Compound	Symmetry	System	Functional	Remark	Result	experiment
A15 Nb3In	-	-	DFT-LDA	-	theoretical bandgap 0.00 eV	band gap 0 eV (a metal, no gap)
LaHAt2	R3m, No. 160	-	HSE06+D3	-	mean atomic volume 31.9 Å³/atom	-
GaPO4 (gallium(III) phosphate)	I4_1/a, No. 88	pressure: 6 GPa	HISS	-	theoretical minimum direct band gap 7.780 eV	GaPO4 (P3121) at ambient pressure: band gap 7.1 eV
CBrN	Pmmn	-	RPA@r²SCAN	-	ΔHf 0.44 eV atom⁻¹	formation enthalpy 33.58 kcal/mol, or 0.4854 eV/atom (298 K)
SrCaZnP2	Cmc2_1, No. 36	-	DFT (PBEsol)	-	lowest optical-branch frequency at the BZ center (negative for an imaginary mode) 89.20 cm-1	-
La3Ni2S6	I4/mmm, No. 139	-	PBEsol+DMFT	-	maximum long-time d-shell magnetic moment in the paramagnetic phase 0.482 μ_B; largest instantaneous d-shell magnetic moment 1.058 μ_B; quasiparticle mass renormalisation 2.529	-
CuSO4	I-4	-	rMS-RPBEl	doubtful: it relaxed to a cell whose proportions differ from the given one's by over 8%	largest single-site spin moment (m_max) 0.701 μ_B	CuSO4 (Pnma): ordered moment 1 μB (powder, for Cu, neutron diffraction)
AgTeS2	Pmn2_1, No. 31	ε_biax = +2% in the (010) plane	hybrid DFT (HSE06)	-	N(E) within ~0.2 eV of EF 0.123 states/eV per atom; energy difference ΔE with respect to the unstrained lattice 2.519 meV atom⁻¹; average in-plane stress (tensile positive) 0.742 GPa	-
Co2Pt7	Fmmm, No. 69	-	DFT (PBEsol)	-	mean atomic volume 14.2 Å³/atom	-
Ni (nickel)	Pm-3n, No. 223	-	DFT (PBEsol)	-	R at 589 nm 59.67 %; refractive index at 589 nm 3.033; extinction coefficient κ (λ = 589 nm) 3.717; refractive index at 193 nm 0.929; extinction coefficient κ (λ = 193 nm) 2.068	Ni (Fm-3m): refractive index 1.82 (at 620 nm)
La8O8Te3S	P4/mmm	-	MACE-MPA-0 (machine-learned potential)	-	ΔHf -3.15 eV atom⁻¹	-
BeCd2SeTe2	Imm2	-	mTASK	-	theoretical bandgap 2.44 eV	-
monoclinic Ba2BiTaO6	-	-	DFT-LDA	-	theoretical bandgap 2.38 eV	Ba2BiTaO6 (R-3): band gap 3.2 eV (film, 40 nm, optical absorption)
Ni2CuAl4	I4/mmm, No. 139	-	hybrid DFT (HSE06)	-	theoretical bandgap 0.00 eV	-
Ca4MgTe5	R-3m, No. 166	-	DFT (r2SCAN)	-	theoretical bandgap 1.98 eV	-
Pt5Zn	P4/mmm, No. 123	-	HSEsol	-	lowest optical-branch frequency at the BZ center (negative for an imaginary mode) 49.97 cm-1	-
ZrScAg8	C2/m, No. 12	-	PET-MAD-S 1.6 (machine-learned potential)	-	lowest optical-branch frequency at the BZ center (negative for an imaginary mode) 62.13 cm-1	-
FeCo2Ge4	C2/m, No. 12	ε_biax = +1.6% in the (001) plane	DFT (PBEsol)	-	mean atomic volume 14.5 Å³/atom	-
Li2PtH6 (lithium hexahydridoplatinate(IV))	Fm-3m, No. 225	-	hybrid DFT (HSE06)	-	theoretical minimum direct band gap 5.644 eV	-
AuIn5	Cmmm, No. 65	-	SCAN+rVV10	-	N(E) within ~0.2 eV of EF 0.461 states/eV per atom	-
Ba2OsN2	I4/mmm, No. 139	-	DFT (PBEsol)	-	unit-cell edge length a 4.141 Å; unit-cell parameter c 12.84 Å; crystal density 7.437 g/cm³; avg. NN distance rNN 2.228 Å	-
ordered InP0.6Sb0.4	Imm2, No. 44	-	GAM	-	theoretical bandgap 0.00 eV	-
Zr6RuRh	I4/mmm	-2.4% biaxial strain in the (001) plane	DFT (r2SCAN)	-	unit-cell edge length a 4.548 Å; unit-cell parameter c 15.30 Å; crystal density 7.884 g/cm³; avg. NN distance rNN 2.892 Å; shortest Zr–neighbor distance in the first coordination shell 2.815 Å; first-shell Zr bond distance (max.) 3.847 Å	-
Cu2GaTiS4	I-4	-	DFT (r2SCAN)	-	net spin moment 0.12 μB/atom	-
E-phase TiNiSi	-	-2% axial strain in the [100] direction	CHGNet 0.3.0 (machine-learned potential)	-	energy difference ΔE with respect to the unstrained lattice 1.481 meV atom⁻¹; uniaxial stress (+ tensile, − compressive) -1.712 GPa	-
HfNbPtS6	P3m1, No. 156	+1% axial strain in the [11-20] direction	SCAN+rVV10	-	R at 589 nm 35.32 %; refractive index at 589 nm 3.696; extinction coefficient κ (λ = 589 nm) 0.897; refractive index at 193 nm 2.301; extinction coefficient κ (λ = 193 nm) 1.742	-
C3I3As3	R-3c, No. 167	pressure: 3 GPa	HSE06+D3	-	theoretical bandgap 1.62 eV	-
Sc3CoIn2	P4/mmm	at 10 GPa	WC	doubtful	largest single-site spin moment (m_max) 0.550 μ_B	-
CoAu3Ta4	P-3m1	-	PET-OMat-S (machine-learned potential)	-	c11 166.6 GPa; c12 164.4 GPa; c13 136.7 GPa; c33 178.7 GPa; c44 71.34 GPa	-
La2Rh4PdAs3	P-4m2	-	DFT (PBEsol)	-	crystal density 9.369 g/cm³; avg. NN distance rNN 2.574 Å; unit-cell edge length a 4.137 Å; unit-cell parameter c 10.57 Å; mean bond length between the Pd site and its 4 nearest neighbours 2.587 Å	-
Ag2PtF6	P-3m1	-	HSE06@PBE	-	theoretical minimum direct band gap 3.987 eV	-
NaSbS2	C2/m	-1.5% biaxial strain in the (001) plane	DFT (r2SCAN)	-	average in-plane stress (tensile positive) -1.511 GPa	-